{"compound": "Sr2SnTe3", "space_group": "C2/m", "method": "HSE06", "theoretical bandgap energy [eV]": 1.85}
{"compound": "monoclinic ZnGe", "space_group": "C2/m, monoclinic", "method": "HSE06", "theoretical bandgap energy [eV]": 0.00}
{"compound": "zincblende Si₀.₅Ge₀.₅", "system": "(111) biaxial strain, ε = +1.2%", "measured": "Si0.5Ge0.5 (alloy, amorphous): optical gap 1.45 eV (film, hydrogenated a-Si,Ge:H, about 50 at.% Ge, glow discharge, Tauc plot)", "method": "WC", "theoretical bandgap energy [eV]": 0.40}
{"compound": "YTaO4", "space_group": "P2/c", "system": "on the lattice of LaTaO4", "measured": "YTaO4 (P2/c): optical gap 5.1 eV (at an unstated temperature, from absorption and luminescence, on a powder)", "method": "HSE06", "theoretical bandgap energy [eV]": 5.64}